Formula	Space group	Case	Method	Result	measured
L10 IrMn	#123	biaxially strained by +2.4% in the (110) plane	DFT (PBE)	lattice constant a 2.720 Å; lattice constant c 3.697 Å; density 15.02 g/cm³; mean distance to the nearest neighbour 2.639 Å; shortest distance from Mn to its first shell of neighbours 2.639 Å; longest distance from Mn to its first shell of neighbours 2.720 Å	unstrained IrMn (P4/mmm): a = 2.726, c = 3.643 Å (diffraction)
B1 PbTe	-	-	DFT (PBEsol)	longitudinal speed of sound in a polycrystal 3.133 km/s; transverse speed of sound in a polycrystal 1.818 km/s; elastic Debye temperature 186.9 K	longitudinal speed of sound 2910 m/s (rock-salt, ultrasonic), transverse speed of sound 1610 m/s, or 1.61 km/s (300 K, ultrasonic pulse-echo), Debye temperature 176.7 K (rock salt, 0 K, from elastic constants, ultrasonic wave velocity)